formula	space group	case	theory	remark	result	experiment
umangite (Cu3Se2)	-	+2.25% equibiaxial strain in (001), other strain components zero	PBEsol	doubtful	energy relative to the unstrained structure 8.354 meV atom⁻¹	-
ordered Hf0.25Ti0.75Si2	Amm2	biaxial ε∥ = -3%, (100) plane	PBEsol	-	a-axis length 7.291 Å; b-axis lattice constant 3.456 Å; c lattice constant 13.24 Å; calculated density 5.444 g/cm3; mean NN distance 2.488 Å; shortest Si–neighbor distance in the first coordination shell 2.373 Å	-
LaBiFe2O6	R32	-	LDA	-	net magnetization 0.55 μB/atom	-
Ga2AlN3	Imm2	-	PBEsol	-	average electron effective mass 0.21 m0	-
Pb2MgMoO6	I4/m	-3% equibiaxial strain in (001), other strain components zero	PET-OMat-S (machine-learned potential)	-	energy relative to the unstrained structure 22.30 meV atom⁻¹; ⟨σ∥⟩ (tension positive) -9.933 GPa	-
ordered Sr0.5Ca0.5Zr0.5Ti0.5O3	Pmm2	-	PBEsol	-	formation energy from the elements -3.28 eV atom⁻¹	-
ScCdInO4	R3m	-	PBEsol	-	a-axis length 3.455 Å; c lattice constant 27.85 Å; calculated density 5.816 g/cm3; mean NN distance 2.109 Å; shortest In–neighbor distance in the first coordination shell 2.227 Å; first-shell In bond distance (max.) 2.246 Å	-
NaAuC2N2	R-3	at 2.5 GPa	r2SCAN+rVV10	-	mean atomic volume 15.3 Å3/atom	-
LaAl6	P4/nbm	-	PBEsol	-	N(E) within ~0.4 eV of EF 0.308 states/eV per atom	-
Co2GaSn	P4/mmm	at 3 GPa	SevenNet-l3i5 (machine-learned potential)	doubtful: it relaxed to a cell whose proportions differ from the given one's by over 8%	mean atomic volume 13.5 Å3/atom	-
Ge2Sb2Se2Te3	Cm	-	PBEsol	-	a-axis length 13.10 Å; b-axis lattice constant 5.849 Å; c lattice constant 9.204 Å; calculated density 6.085 g/cm3; mean NN distance 2.776 Å; conventional unit cell angle β 134.0 °	-
Mn3Ga	Pm-3n	-	WC	not the ground state; doubtful	N(E) within ~0.2 eV of EF 1.438 states/eV per atom	-
gallium telluride	-	atomically thin sheet	PBE+D3(BJ)	-	calculated electronic band gap 1.52 eV	-
SrCdZnAs2	P3m1	biaxial ε∥ = +3%, (0001) plane	PBEsol	-	mean atomic volume 24.4 Å3/atom	-
Sn3Ge2Pb	P3m1	-	r2SCAN	-	N(E) within ~0.2 eV of EF 0.161 states/eV per atom	-
NbAl2	I4/mmm	at 6 GPa	PBE	-	mean atomic volume 15.8 Å3/atom	-
OsMnCoSi	F-43m	-	PBEsol	-	incompressibility 272 GPa	-
ZrSeTe	P3m1	-	r2SCAN+rVV10	doubtful: it includes the strain energy of another functional's geometry	formation energy from the elements -1.30 eV atom⁻¹	-
NbRu3O8	Cmmm	+2% biaxial strain in the (100) plane, other dimensions held	SevenNet-l3i5 (machine-learned potential)	-	energy relative to the unstrained structure 15.17 meV atom⁻¹; ⟨σ∥⟩ (tension positive) 10.05 GPa	-
B2 CoFe	-	-	PBEsol	-	mean atomic volume 11.0 Å3/atom	volume 11.66 Å³/atom (diffraction)
C15 CaPd2	-	at 1.5 GPa	PBE	without LO-TO splitting	highest-frequency Γ mode without LO–TO splitting 248 cm⁻¹	-
GeBiSbTe4	-	atomically thin sheet, +2% in-plane biaxial strain	HSE06	-	calculated lowest direct bandgap 0.683 eV	-
ordered Sn0.2Ge0.8	R3m	biaxial ε∥ = -1.2%, (010) plane	PBE	-	mean atomic volume 25.9 Å3/atom	-
GeSc2TiO6	R3	-	LDA	doubtful	harmonic average of the effective mass of holes over crystal directions 5.760 m0	-
LuMn6GaGe5	P6mm	-	PBE	-	largest on-site spin moment 2.070 Bohr magnetons	-
Pt2Pd4Ge2Si	Pm	-	PET-OMat-S (machine-learned potential)	without LO-TO splitting	highest-frequency Γ mode without LO–TO splitting 323 cm⁻¹	-
InAl3O6	Cm	+0.8% biaxial strain in the (001) plane	SevenNet-l3i5 (machine-learned potential)	-	energy relative to the unstrained structure 0.574 meV atom⁻¹; ⟨σ∥⟩ (tension positive) 1.130 GPa	-
rutile germanium dioxide	P42/mnm	at 9 GPa	PBEsol	-	average electron effective mass 0.26 m0	-
ordered ScIn0.5Ga0.5O3	R3	[0001] axis strained uniaxially by -1%	revPBE	-	average electron effective mass 0.40 m0	-
HfPtSi	F-43m	biaxial ε∥ = +2%, (110) plane	MS2	-	mean atomic volume 18.8 Å3/atom	unstrained HfPtSi (Pnma): volume 15.91 Å³/atom (diffraction)
Nb3AlC2	P63/mmc	[0001] axis strained uniaxially by -0.5%	PBEsol	-	N(E) within ~0.4 eV of EF 0.294 states/eV per atom; energy relative to the unstrained structure 0.252 meV atom⁻¹; uniaxial stress σ (positive in tension) -1.420 GPa	-
cubic HfO2	Fm-3m	-	PBEsol	-	mean atomic volume 10.6 Å3/atom	volume 11.15 Å³/atom (diffraction)